First-principles data

rhombohedral ClLi4P (R-3m, no. 166), -1% biaxial strain in the (0001) plane / GGA-PBEsol (remark: doubtful) / directionally averaged hole effective mass (harmonic mean): 0.459 mₑ
ZrTiSn2S8 (C2/m) / r²SCAN / minimum first-shell coordination distance d_min of Sn: 2.548 Å / first-shell Sn bond distance (max.): 2.613 Å
zinc-blende boron phosphide (F-43m, no. 216), +0.75% biaxial strain in the (001) plane / GGA-PBE / volumetric mass density: 2.915 g cm⁻³ / mean distance to the closest neighbouring atom: 1.977 Å / minimum first-shell coordination distance d_min of B: 1.977 Å / first-shell B bond distance (max.): 1.977 Å / εzz (z normal to the (001) plane): -0.323 %; vs measured: unstrained BP (sphalerite, F-43m): density 2.97 g/cm³ (theoretical (X-ray) density)
cubic LiNbO6SrZr (F-43m, no. 216) / GGA-PBEsol (remark: without LO-TO splitting) / maximum zone-center phonon frequency (no LO-TO splitting): 900 cm^-1
AgCuGeS3 (Cm), on the lattice of AgCuGeSe3 / GGA-PBE / calculated band-gap energy: 0.00 eV
bcc nickel / GGA-PBEsol / mean atomic volume: 10.5 Å^3/atom; vs measured: Ni (Fm-3m): volume 10.94 Å³/atom (diffraction)
cubic GaO6Sr2V (Fm-3m, no. 225) / rSCAN (remark: doubtful) / directionally averaged hole effective mass (harmonic mean): 1.162 mₑ
NbWS2Se2 (P-6m2) / rev-vdW-DF2 / density of states at the Fermi level: 0.501 states/eV per atom
monoclinic CdMgO8W2 (P2, no. 3), +1.2% uniaxial strain along [001] / r²SCAN (remark: doubtful) / directionally averaged hole effective mass (harmonic mean): 2.289 mₑ
cubic perovskite calcium stannate / r²SCAN / mean atomic volume: 13.0 Å^3/atom; vs measured: volume 10.97 Å³/atom (diffraction)
Co3NiGe2 (Pm) / MACE-MPA-0 (machine-learned potential) / bulk modulus B0: 194 GPa
hexagonal SnTe4W (P-6m2, no. 187) / PW91 / calculated band-gap energy: 0.00 eV
monoclinic GeNi3PtSi3 (Pm, no. 6), -1.2% biaxial strain in the (010) plane / LDA / electronic density of states near the Fermi level (within about 0.2 eV): 0.298 states/eV per atom
CdCl2-type cadmium bromide / PBE+D3(BJ) / bulk modulus B0: 19 GPa
rhombohedral Sb2SeTe2 (R3m, no. 160) / HSE / calculated minimum direct band gap: 0.672 eV; vs measured: Sb2SeTe2 (alloy, R-3m): band gap 0.42 eV (98 K, FTIR)
Zn6S5Se (P3m1) / WC / calculated band-gap energy: 1.55 eV